Computed values

| Crystal | Symmetry | Case | measured | Method | Remark | net spin moment [Bohr magnetons per atom] |
|---|---|---|---|---|---|---|
| cubic MoCr2Al | Fm-3m | - | - | DFT (PBEsol) | - | 0.73 |
| tetragonal Mn2FeIn | P4/mmm | - | - | DFT (r2SCAN) | doubtful: it relaxed to a cell whose proportions differ from the given one's by over 8% | 2.56 |
| tetragonal CoAlGe | P4/nmm | +2% biaxial strain in the (110) plane, other dimensions held | - | DFT (PBEsol) | - | 0.14 |
| CrFeCoGe | F-43m | - | saturation moment per atom = 0.75 μB (polycrystal, 5 K, M(H) in a PPMS) | optB86b-vdW | doubtful | 0.66 |
| tetragonal Mn2GeTe4 | I-42m | - | - | PBEsol+U | - | 0.00 |
| Ba4CoCuO6 | C2/m | - | - | DFT (PBEsol) | - | 0.17 |
| MnGa4 | Im-3m | - | - | rVV10 | - | 0.00 |
| Ag2CoSnS4 | I-42m | +1.6% biaxial strain in the (100) plane | - | DFT (PBEsol) | - | 0.00 |